{"compound": "PrGaO3", "space_group": "R-3c", "method": "DFT-PBEsol", "density [g/cm³]": 7.44, "expt.": "PrGaO3 (perovskite, Pnma): density = 7.399 g/cm³ (from unit-cell volume)"}
{"compound": "Sn2SF2", "space_group": "P-3m1", "method": "DFT-r2SCAN", "net magnetic moment μ [μB/atom]": 0.00}
{"compound": "WOSe2", "space_group": "Cmme", "system": "(201) facet", "method": "r²SCAN+rVV10", "remark": "perhaps lowered by a distortion", "surface formation energy [J/m2]": 0.39}
{"compound": "Si, doped with 10^20.22 cm⁻³ Ga, grown at 600 °C", "method": "Our DFT code (r²SCAN)", "log₁₀ of the valence-band hole concentration in cm⁻³": 20.22, "acceptor energy level [eV]": 0.0398, "common logarithm of the compensating charge per cubic centimetre": 12.45, "supersaturation of the dopant [eV]": 0.311}
{"compound": "orthorhombic CaH2", "system": "(102) facet", "method": "r²SCAN+rVV10", "surface formation energy [J/m2]": 0.84}
{"compound": "BaSb2F12", "space_group": "P-1", "method": "r²SCAN+rVV10", "volume per atom [Å³ per atom]": 13.9}
{"compound": "BiPb3O4I", "space_group": "Cmcm", "method": "HSE06+D3", "volume per atom [Å³ per atom]": 20.4}
{"compound": "YI3", "space_group": "Cmcm", "method": "optB86b-vdW", "net magnetic moment μ [μB/atom]": 0.00}
{"compound": "Pb2TeSe", "space_group": "R-3m", "method": "r²SCAN+rVV10", "net magnetic moment μ [μB/atom]": 0.00}
{"compound": "LuSI", "space_group": "Pmmn", "method": "r²SCAN+rVV10", "net magnetic moment μ [μB/atom]": 0.00}
{"compound": "Mo2Zr3Si3", "space_group": "P63/mcm", "system": "point defect He_i", "method": "DFT-r2SCAN", "binding energy (BE) of one additional He atom [eV]": -2.41, "V(host + one He atom) − V(host) [Å³]": 4.8, "net cell magnetic moment change ΔM for one added He atom [μB]": 0.00}
{"compound": "RhThGe3", "space_group": "I4mm", "system": "(112) facet", "method": "r²SCAN+rVV10", "surface formation energy [J/m2]": 1.22}
{"compound": "AlLi2ON", "space_group": "R3m", "method": "DFT-r2SCAN", "net magnetic moment μ [μB/atom]": 0.00}
{"compound": "PdMg2LaSi", "space_group": "I4/mmm", "method": "DFT-r2SCAN", "maximum local moment m_max [μB]": 0.11, "magnetic polarization J [T]": 0.03, "abs((N_↑ − N_↓)/(N_↑ + N_↓)) at EF [%]": 14, "energy of the lowest non-ferromagnetic order relative to the ferromagnetic state [meV per magnetic atom]": 5}
{"compound": "PtB", "space_group": "P-3m1", "system": "(10-10) facet", "method": "RPBE", "ΔE_C (RPBE) [eV]": 2.28, "CH3 adsorption energy (RPBE) [eV]": 0.19, "RPBE adsorption energy of C relative to that of CH3 [eV]": 2.09}
{"compound": "5 µm of 3C-AlGaN2, doped to 1.8e16 cm⁻³", "method": "DFT-PBEsol", "mixing energy relative to the binary end members [meV atom⁻¹]": 16.0}
{"compound": "ThLaB2C2", "space_group": "P2/m", "system": "(11-1) facet", "method": "DFT-r2SCAN", "surface formation energy [J/m2]": 0.90}
{"compound": "cubic Hf3N4", "method": "DFT-r2SCAN", "volume per atom [Å³ per atom]": 10.8, "expt.": "volume = 10.75 Å³/atom (diffraction)"}
{"compound": "chalcopyrite ZnSiAs2", "space_group": "I-42d", "method": "r²SCAN+rVV10", "calculated band gap [eV]": 1.36, "expt.": "band gap = 1.7 eV (chalcopyrite, 298 K)"}
{"compound": "CsPaO3", "space_group": "Pm-3m", "system": "(100) surface", "method": "DFT-r2SCAN", "surface formation energy [J/m2]": 0.77}
{"compound": "InBr2F", "space_group": "C2/m", "method": "r²SCAN+rVV10", "E_f [eV/atom]": -1.56}
{"compound": "ThCr2Si2-type Rh2BaAs2", "method": "DFT-PBE", "density [g/cm³]": 7.55, "signed distance to the hull of all other phases (positive above) [meV atom⁻¹]": -118, "cohesive energy [eV/atom]": 4.68, "total density of states (TDOS) at EF [per eV per atom]": 0.70}
{"compound": "ScLa3", "space_group": "Pm-3m", "system": "(221) facet", "method": "DFT-PBE", "surface formation energy [J/m2]": 0.88}
{"compound": "ordered BSe0.5S0.5", "space_group": "P-3m1", "system": "(0001) facet", "method": "r²SCAN+rVV10", "semilocal IP [eV]": 5.55, "EA (semi-local DFT) [eV]": 3.60}
{"compound": "IrNiBa3", "space_group": "R3m", "method": "r²SCAN+rVV10", "volume per atom [Å³ per atom]": 38.7}
{"compound": "hydrogen dissolved in Cu alloyed with 50 ppm Ti at 168 °C under −1.5 GPa", "method": "DFT-PBE", "remark": "positive pressure is hydrostatic tension", "migration barrier height [eV]": 0.369, "binding energy to the trapping centre [eV]": 0.175}
{"compound": "modified spinel Mg2SiO4", "method": "DFT-r2SCAN", "volume per atom [Å³ per atom]": 9.6, "expt.": "volume = 9.63 Å³/atom (diffraction)"}
{"compound": "CsSrGe2", "space_group": "Pmmn", "method": "DFT-PBE", "E_f [eV/atom]": -0.36}
{"compound": "MgSm2BaO5", "space_group": "P4/mbm", "method": "DFT-r2SCAN", "remark": "4f moments left out", "net magnetic moment μ [μB/atom]": 0.00}
{"compound": "TiIr", "space_group": "Cmcm", "method": "DFT-PBE", "volume per atom [Å³ per atom]": 15.6, "expt.": "TiIr (P4/mmm): volume = 14.74 Å³/atom (diffraction)"}
{"compound": "crystal of WS2 grown under hydrogen at 10^0 bar, anion share 0.8 and a temperature of 1100 °C, with niobium doping of 10^20.7 per cm³", "method": "VASP (PBEsol with hybrid band edges)", "remark": "hydrogen from H2 or its compound with the anion, whichever gives it the lower chemical potential", "log₁₀ of the valence-band hole concentration in cm⁻³": 20.70, "acceptor energy level [eV]": 0.186, "log10 of the solid solubility limit in atoms/cm³": 20.50, "supersaturation of the dopant [eV]": 0.140}
{"compound": "MgLa2Ge2", "space_group": "P4/mbm", "system": "(201) facet", "method": "DFT-r2SCAN", "electron work function [eV]": 3.29}